First-principles data

| Compound | Space group | Case | Functional | Remark | Result | measured |
|---|---|---|---|---|---|---|
| Cr1 P1 S4 | - | nanosheet | DFT-r2SCAN | - | max. atomic spin moment ms 2.948 μB | - |
| Bi1 O5 Tl2 | #15 | uniaxially strained by -2.25% along [100], zero transverse strain | DFT-r2SCAN | - | density of states N(E) averaged over approximately EF ± 0.4 eV 0.188 states/eV per atom; axial stress under uniaxial loading (tensile positive) -3.566 GPa | - |
| Au1 Sb1 Se1 | #12 | at 4 GPa | DFT-r2SCAN | - | atomic volume 24.0 Å3/atom | - |
| Ce1 F1 S1 | #194 | - | DFT (LDA) | - | net spin moment 0.33 μB/atom | - |
| c-BAs | - | - | DFT-PBEsol | - | theoretical Eg (direct) 3.261 eV | smallest direct gap 4.12 eV (zinc blende, 300 K, spectroscopic ellipsometry) |
| 1T-VS2 | - | - | r2SCAN+D3(BJ) | - | density of states N(E) averaged over approximately EF ± 0.2 eV 0.730 states/eV per atom; ⟨vF⟩ 3.099 10⁵ m/s | - |
| C2 Pb1 Si7 | #44 | - | AM05 | - | density of states N(E) averaged over approximately EF ± 0.2 eV 0.215 states/eV per atom | - |
| MoPt2 | Immm | +2% biaxial strain in the (010) plane | DFT-r2SCAN | - | atomic volume 15.4 Å3/atom | unstrained MoPt2 (Immm): volume 14.77 Å³/atom (diffraction) |
| C1 Sc2 Sr4 | #141 | - | DFT-PBEsol | - | formation enthalpy 0.52 eV/atom | - |
| Br2 Ge1 I2 Rb2 | #139 | ε_biax = +1% in the (001) plane | LAK | - | atomic volume 40.9 Å3/atom | - |
| Ag1 Al1 Ga1 Na1 O4 | #5 | - | DFT-r2SCAN | - | formation enthalpy -2.10 eV/atom | - |
| PbCd2SSe2 | P3m1 | - | DFT-HSE06 | - | theoretical Eg (direct) 1.649 eV | - |
| Ga1 In1 O3 | #169 | under uniaxial strain of -3% in the [0001] direction | DFT-HSE06 | - | a-axis length 6.115 Å; c-axis length 14.76 Å; mass per unit volume 4.848 g/cm^3; average nearest-neighbor distance 1.880 Å; shortest bond length from O to its first coordination sphere 1.818 Å; distance from O to its farthest first-shell neighbor 1.887 Å | - |
| Ca1 O3 Sn1 | #148 | ε_biax = -1.5% in the (0001) plane | PBEsol+D3(BJ) | doubtful | directional harmonic mean hole mass ⟨1/mh*⟩⁻¹ 2.458 m_0 | - |
| Au1 Ba2 O6 Sc1 | #225 | - | MACE-MPA-0 (machine-learned potential) | - | formation enthalpy -2.18 eV/atom | - |
| In2 Ir1 Mg4 Ni1 | #187 | - | DFT-HSE06 | - | formation enthalpy -0.29 eV/atom | - |